We ran DFT (PBEsol) on GaNi2Lu2Ge3 [Amm2, No. 38] and found that its Wulff-averaged surface energy is 1.324 J/m^2, its equilibrium morphology flatness is 1.01, its elongation of the Wulff shape is 1.21, its sphericity of the Wulff shape is 0.94 and its E_f of a 5 nm nanoparticle is -0.503 eV/atom.

We ran r2SCAN meta-GGA on the (01-12) surface of delafossite CuPrO2 and found that its surface energy per unit area is 0.68 J/m^2.

When Li5ReN4 [Pmmn] is calculated with r²SCAN+rVV10, the formation energy from the elements is -0.81 eV/atom.

We ran r²SCAN+rVV10 on the (11-20) surface of ordered Ga0.5Al0.5Sb0.5As0.5 [R3m, No. 160] and found that its surface energy per unit area is 0.70 J/m^2.

We ran r2SCAN meta-GGA on the (10-14) surface of icosahedral boron arsenide (B6As) (remark: may be polar) and found that its surface energy per unit area is 2.75 J/m^2.

When RhNd6Te5 [C2/m, No. 12] is calculated with r2SCAN meta-GGA (remark: 4f moments left out; the magnetic order is undecided), the largest atom-resolved magnetic moment is 0.10 μB, the saturation magnetization is 0.03 T, the magnitude of the spin polarisation P at the Fermi energy is 63 % and the E(lowest non-FM order) − E(FM) is 2 meV per magnetic atom.

When WSc6O12 (R-3) is measured, the volume is 11.66 Å³/atom (diffraction). We ran r2SCAN meta-GGA on WSc6O12 [R-3, No. 148] and found that its volume per atom is 11.3 Å³ per atom.

We ran r²SCAN+rVV10, averaged at 300 K on CdAlSbTe [R3m] and found that its ⟨m_h*⟩ is 0.41 mₑ.

When FeAl3 [P42/mnm] is calculated with r2SCAN meta-GGA, the volume per atom is 15.2 Å³ per atom.

When K2Fe2O(BO3)2 [P321] is calculated with r²SCAN+U, the largest atom-resolved magnetic moment is 3.71 μB, the saturation magnetization is 0.00 T and the E(lowest non-FM order) − E(FM) is -140 meV per magnetic atom.

When Li7Ba2NiN4 [Imm2] is calculated with r²SCAN, with faces that a learned potential relaxed and DFT didn't, the 5 nm particle formation energy from slabs optimized with a machine learning potential rather than DFT is -0.393 eV/atom.

As measured, HfS2 (P-3m1) has a static permittivity of 20.5 (CdI2 type, in the basal plane, 298 K, from oscillator fit to reflectance, infrared reflectance). When 1T-HfS2 [P-3m1] is calculated with r²SCAN+rVV10, the static dielectric constant is 25.3.

When the (111) surface of Sn2Cu5Te7 [C2, No. 5] is calculated with r2SCAN meta-GGA, the surface energy per unit area is 0.41 J/m^2.

When InCs6As3 [P21/m, No. 11] is calculated with r2SCAN meta-GGA, the total magnetic moment per atom is 0.00 μB/atom.

When the (211) surface of PdTi6Ge [Pm-3, No. 200] is calculated with r2SCAN meta-GGA, the r2SCAN molecular adsorption energy of N2 is -4.13 eV.

When Sn2Ti6As [P-62m, No. 189] is calculated with r2SCAN meta-GGA, the shear modulus of elasticity is 57 GPa and the elastic modulus (E) is 148 GPa.